TPSS run on LaNbO4 (space group P-4m2) finished: calculated band gap Eg = 1.4 eV; vs experiment: LaNbO4 (monoclinic fergusonite, C2/c): band gap 4.35 eV (powder, UV-vis diffuse reflectance)
SCAN run on MgW (space group Cmmm, No. 65) finished: average volume per atom = 16 Å3/atom; vs experiment: MgW (P2/c): volume 32.58 Å³/atom (diffraction)
AM05 run on zirconium orthosilicate (space group Cmmm, No. 65) finished: calculated smallest valence-to-conduction band gap at the same k-point = 1.262 eV
GGA-PBEsol run on Hf₂ZrSnSe₈, freestanding sheet finished: WF = 5.7 eV
GGA-PBE run on CoAsP (space group P2₁, No. 4), -3.6% (001) biaxial strain finished: strain energy Es = 43.43 meV/atom
SevenNet-0+D3(BJ) (machine-learned potential) run on ordered MoS₁.₅Te₀.₅ (space group Imm2, No. 44) finished: ΔEf = -0.8 eV per atom
GGA-PBEsol run on KMgScN2 (space group P-4m2), +2.4% uniaxial strain along [001] finished: strain energy Es = 2.216 meV/atom, axial stress under uniaxial loading (tensile positive) = 1.539 GPa
GGA-PBE run on ordered GaAl₀.₅In₀.₅O₃ (space group R3, No. 146) finished: static k value = 15
GGA-PBEsol run on BiIn₃O₆ (space group R3, No. 146) finished: static k value = 19
GGA-PBE run on B3 aluminium phosphide, +2.25% (001) biaxial strain finished: mass per unit volume = 2.256 g cm⁻³, mean nearest-neighbour distance = 2.403 Å, shortest Al–neighbor distance in the first coordination shell = 2.403 Å, distance from Al to its farthest first-shell neighbor = 2.403 Å, relative change in the (001) interplanar spacing = -2.243 %; vs experiment: unstrained AlP (cubic, F-43m): density 2.4 g/cm³ (300 K)
GGA-PBEsol run on Sc₅GaN₆ (space group P4/mmm, No. 123), +2% (001) biaxial strain finished: calculated band gap Eg = 0.0 eV
MACE-MPA-0 (machine-learned potential) run on LiMg₂Hg (space group Fm3̄m, No. 225) finished: ΔEf = -0.2 eV per atom
PBE+U run on Cr₂Re₂O₉ (space group Fdd2, No. 43) finished: ΔEf = -1.9 eV per atom
SevenNet-0 (machine-learned potential) run on Pd₆GeSi₂ (space group P6̄, No. 174) finished: bulk modulus B = 155 GPa
GGA-PBEsol run on FeCoB₂ (space group P2₁/m, No. 11), +4.5% [001] uniaxial strain finished: average volume per atom = 8 Å3/atom
GGA-PBEsol run on GaSc₃O₆ (space group R3, No. 146), -0.5% (0001) biaxial strain finished: average volume per atom = 11 Å3/atom
optB88-vdW run on titanium(IV) sulfide (space group P3̄m1, No. 164) finished: elastic stiffness constant C33 = 48.39 GPa, elastic stiffness constant C44 = 16.20 GPa, Poisson's ratio (Voigt–Reuss–Hill average) = 0.221
MACE-MPA-0 (machine-learned potential) run on Zn2Ga3AlO8 (space group R-3m) finished: average volume per atom = 11 Å3/atom
revTPSS run on ordered Hf₀.₅Zr₀.₅NiAl (space group P6̄2m, No. 189) finished: DOS within ~0.4 eV of EF = 0.516 states/eV per atom
GGA-PBE run on Ga₂NP (space group P3m1, No. 156), -3% (0001) biaxial strain finished: unit-cell parameter a = 3.446 Å, cell parameter along the c axis = 5.983 Å, mass per unit volume = 4.979 g cm⁻³, mean nearest-neighbour distance = 2.068 Å, shortest Ga–neighbor distance in the first coordination shell = 1.974 Å, distance from Ga to its farthest first-shell neighbor = 2.379 Å
GGA-PBEsol run on Nb3TiO8 (space group Cmmm) (remark: doubtful: it includes the strain energy of another functional's geometry) finished: ΔEf = -2.7 eV per atom
GGA-PBEsol run on PbCaTi₂O₆ (space group R3m, No. 160) finished: calculated smallest valence-to-conduction band gap at the same k-point = 2.488 eV
PET-OMat-S (machine-learned potential) run on Nb₅As₆ (space group P6₃/mcm, No. 193) finished: Voigt–Reuss–Hill shear modulus = 42.63 GPa, polycrystalline Young's modulus (Hill) = 109.7 GPa, elastic stiffness constant C11 = 142.1 GPa, elastic stiffness constant C12 = 65.59 GPa, elastic stiffness constant C13 = 63.90 GPa, elastic stiffness constant C33 = 108.1 GPa
MEAM (force field) run on MnFeNi₂ (space group Pmm2, No. 25) finished: average volume per atom = 12 Å3/atom
GGA-PBE run on MgCu₃O₄ (space group P4̄3m, No. 215), under an applied pressure of 12 GPa finished: unit-cell parameter a = 4.441 Å, mass per unit volume = 5.290 g cm⁻³, mean nearest-neighbour distance = 1.922 Å, shortest O–neighbor distance in the first coordination shell = 1.921 Å, distance from O to its farthest first-shell neighbor = 1.930 Å, volumetric strain = -7.650 %
HSE run on nickel dibromide, freestanding sheet finished: max. atomic spin moment ms = 1.592 μ_B
PET-OMat-S (machine-learned potential) run on D022 titanium trialuminide finished: ΔEf = -0.4 eV per atom; vs experiment: formation enthalpy -147.7 kJ/mol (298 K, direct reaction calorimetry)
PET-OMAD-S (machine-learned potential) run on AlN, sheet finished: average in-plane Young's modulus of the sheet = 104.9 N/m
SCAN run on villiaumite (sodium fluoride) finished: average volume per atom = 12 Å3/atom; vs experiment: volume 12.44 Å³/atom (303 K, diffraction)
CHGNet 0.3.0+D3(BJ) (machine-learned potential) run on aluminum monoselenide, freestanding sheet, uniaxial Δa/a0 = -0.75%, with a the shortest lattice vector finished: strain energy Es = 0.147 meV/atom, uniaxial membrane stress (negative in compression) = -0.199 N/m
GGA-PBEsol run on TiCrC₂ (space group R3̄m, No. 166), -3.6% [0001] uniaxial strain (remark: without LO-TO splitting) finished: top zone-centre optical mode = 743 cm⁻¹
r²SCAN run on CuWMoAl (space group F-43m) (remark: doubtful: it includes the strain energy of another functional's geometry) finished: ΔEf = 0.2 eV per atom